compound  space group  case  observed  method  remark  result
tetragonal V4Co5Sb5  I-4, tetragonal  under biaxial strain of -1% in the (100) plane  -  DFT-PBEsol  doubtful  conduction-band effective mass 1.07 m_0
orthorhombic calcium orthostannate  Pbam, orthorhombic  under biaxial strain of +3% in the (010) plane  unstrained Ca2SnO4 (Pbam): volume = 13.02 Å³/atom (diffraction)  LAK  -  volume 14 Å³/atom
orthorhombic CaCu4P2  Cmmm, orthorhombic  -  -  PET-MAD-S 1.6 (machine-learned potential)  without LO-TO splitting  highest phonon wavenumber at q = 0 (without LO–TO splitting) 327 cm⁻¹
Zr2TiMo9  Immm  -  -  SevenNet-l3i5 (machine-learned potential)  -  volume 17 Å³/atom
hexagonal GeSc2HfO6  P-6m2, hexagonal  -  -  DFT-r2SCAN  -  density ρ 5.771 g/cc; avg. NN distance rNN 2.064 Å; unit-cell parameter a 3.448 Å; c-axis length 12.21 Å; average nearest-neighbor distance at the 3-coordinate Ge site 1.991 Å
UAs  Pm-3m  -  UAs (Fm-3m): band gap = 0 eV (a metal, no gap)  DFT (LDA)  -  computed band gap Eg 0.0 eV
SC16 GaAs  Pa-3  +0.8% biaxial strain in the (001) plane  unstrained GaAs (cubic, F-43m): density = 5.32 g/cm³ (298 K)  DFT-r2SCAN  -  density ρ 5.631 g/cc; avg. NN distance rNN 2.417 Å; minimum first-shell distance around Ga 2.417 Å; longest Ga–X distance (X = first-shell neighbor) 2.528 Å; (001) out-of-plane strain -0.440 %
rhombohedral PbReF6  R-3, rhombohedral  -  -  DFT-PBEsol  -  volume 17 Å³/atom
Hf2Ir2Co2InPb  P-4m2  -  -  PET-OMat-S (machine-learned potential)  -  softest optical mode frequency at q = 0 (negative if unstable) 67.52 cm⁻¹
NaSnPO5  C2/c  -  -  SevenNet-0+D3(BJ) (machine-learned potential)  -  G_Hill 39.90 GPa; Young's modulus E in the Hill approximation 103.7 GPa; isotropic Poisson ratio (VRH) 0.299; isotropic aggregate VP 5.677 km s⁻¹; speed of sound (shear waves, polycrystal) 3.042 km s⁻¹; elastic Debye temperature θD 439.8 K
MoZn  I4/mmm  -1% biaxial strain in the (100) plane  -  PET-OMAD-S (machine-learned potential)  -  energy relative to the unstrained structure 2.933 meV per atom; average in-plane normal stress (+ tensile, − compressive) -3.288 GPa
cubic strontium iron niobate  Fm-3m, cubic  -  -  DFT (LDA)  -  magnetization M 0.4 μB/atom